Compound  Space group  observed  Method  Result
monoclinic B1 C1 K1 N1  Cc, no. 9  -  r2SCAN  formation enthalpy -0.12 eV/atom
LiSi2N3  Cmc21  optical gap 6.4 eV (the energy of exciton creation, at an unstated temperature, by diffuse reflectance)  HSE06  computed band-gap energy 6.49 eV